GaAl₅As₆ (Pmm2, No. 25), +2% uniaxial strain along [010] by PBE0@PBE => theoretical band gap 2.55 eV
S (P3121) by PET-OMat-S (machine-learned potential) (remark: without LO-TO splitting) => highest zone-center phonon frequency 488 cm-1; vs experiment: S (orthorhombic (rhombic), Fddd): highest zone-centre phonon = 473 cm⁻¹ (polycrystal, 300 K, Raman-active Ag internal mode, Raman scattering)
Sr2ZrTiO6 (P4/mmm), P4/mmm order with 67% unlike pairs by GGA-PBEsol => volume 12.9 Å³/atom
AlIn3P4 (P-43m) by WC => lowest optical phonon at the zone centre (negative if imaginary) 63.47 cm⁻¹
antiperovskite Ca3SnO (Pm-3m), -0.75% biaxial strain in the (001) plane by MACE-MPA-0+D3(BJ) (machine-learned potential) (remark: without LO-TO splitting) => highest zone-center phonon frequency 299 cm-1
Y₂TaNbO₈ (P2, No. 3) by MACE-MPA-0+D3(BJ) (machine-learned potential) => bulk modulus 149 GPa
ZrGeSiS₆ (P2, No. 3) by GGA-PBE (remark: doubtful) => hole mass (harmonic mean over directions) 1.280 m_e
cubic perovskite CsHgF₃, +1.2% biaxial strain in the (001) plane by RPBE => theoretical band gap 0.92 eV
Tl2As2HfS6 (P-3) by PET-MAD-S 1.6 (machine-learned potential) => formation energy -0.78 eV/atom
AlBN2 (Pmc21), +3% uniaxial strain along [100] by r²SCAN => theoretical smallest direct gap 4.941 eV
IrAl3 (R-3m), -0.8% uniaxial strain along [1-100] by vdW-DF-cx => density of states within about 0.2 eV of the Fermi level 0.398 states/eV per atom, energy relative to the unstrained cell 0.548 meV/atom, uniaxial stress, positive in tension -1.538 GPa
BaAgFeF₆ (P3̄1c, No. 163) by PBE+U => volume 17.9 Å³/atom
cubic Li₃Bi (Fm3̄m, No. 225) by MACE-MPA-0 (machine-learned potential) (remark: without LO-TO splitting) => highest zone-center phonon frequency 320 cm-1
FeNi₂ (Fd3̄m, No. 227) by LDA => volume 10.8 Å³/atom
LiFeP2O7 (P21), spins alternating (001) planes by GGA-PBE => largest spin moment on one atom 4.052 μB, energy relative to the ferromagnetic start -33.23 meV per Fe atom; vs experiment: LiFeP2O7 (P21): ordered moment = 4.6 μB (for Fe, at 1.5 K)
BaSrZr2S6 (P-6m2) by PET-OMat-S (machine-learned potential) => volume 25.3 Å³/atom